Computed values

At the PBE+D3 level, SrSi6N8 [Imm2] (-1.5% [001] uniaxial strain) shows a calculated smallest direct gap of 3.647 eV. According to r2SCAN meta-GGA, a free-standing 2D crystal of InSbSeTe2 (in the BiSbSeTe2 lattice) has a calculated smallest direct gap of 0.963 eV. According to GW (G0W0 from PBEsol), B20 RuSi (remark: doubtful: the step to a band edge, which was taken from another method's bands, may not hold here) has a calculated smallest direct gap of 0.410 eV. When it is measured, the band gap is 0.26 eV (electrical transport). At the r2SCAN meta-GGA level, ordered W0.5Mo0.5S2 [P-6m2] (+0.5% [0001] uniaxial strain) shows a calculated smallest direct gap of 1.649 eV. When unstrained W0.5Mo0.5S2 (alloy, P63/mmc) is measured, the smallest direct gap is 1.85 eV (photoluminescence). According to HSEsol, InBGaAl2N5 [R3m] has a calculated smallest direct gap of 2.212 eV. At the revPBE level, InBN2 [P-4m2] shows a calculated smallest direct gap of 0.705 eV. According to r2SCAN meta-GGA, GaTiTaO6 [P4_2nm] has a calculated smallest direct gap of 2.291 eV. According to r2SCAN0, Sb4Si3O12 [I-43d] has a calculated smallest direct gap of 6.354 eV. According to r2SCAN meta-GGA, a free-standing 2D crystal of Hf2TiSe6 has a calculated smallest direct gap of 0.405 eV. At the DFT (PBEsol) level, HfZr3O8 [Pmm2] (+1% biaxial strain in the (100) plane) shows a calculated smallest direct gap of 4.167 eV. According to HSE06 hybrid DFT, HfSSe [P3m1] ([1-100], [0001] shear strain component = +6.75%) has a calculated smallest direct gap of 2.348 eV. According to PBE0, TiSi2O6 [C2] has a calculated smallest direct gap of 6.734 eV.